DFT results

Formula  Symmetry  measured  Method  Result
ScInF6  #163  -  GGA-PBE  cell volume per atom 15.2 Å³/atom
V3AsN  #63  -  GGA-PBE  cell volume per atom 12.0 Å³/atom
Co3Ni  #62  -  r²SCAN  density 9.19 g cm⁻³; decomposition energy ΔEd (compound minus competing phases) 40 meV atom⁻¹; cohesive energy 4.69 eV per atom; Fermi-level density of states 0.99 per eV per atom
La2TmMg  #123  -  GGA-PBE  formation enthalpy -0.01 eV per atom
CeCo4B  #191  volume = 12.53 Å³/atom (diffraction)  r²SCAN  cell volume per atom 12.4 Å³/atom
Ta2NbBr7  #139  -  DD-r²SCANH with spin-orbit coupling  computed bandgap energy 1.36 eV
Ba4Nb2O9  #164  -  r²SCAN  magnetic moment per atom 0.00 Bohr magnetons per atom
Lu7Ni2Te2  #44  -  r²SCAN  formation enthalpy -0.70 eV per atom
Rb2Fe3Si2O9  #164  -  r²SCAN  Fermi-level density of states 0.77 per eV per atom
Mn5VN4  Cmmm  -  r²SCAN  formation enthalpy -0.63 eV per atom
nickelic oxide  #12  -  r²SCAN+U  cell volume per atom 9.4 Å³/atom
Pt5C2O2Cl10  #1  -  r²SCAN+D4  formation enthalpy -0.58 eV per atom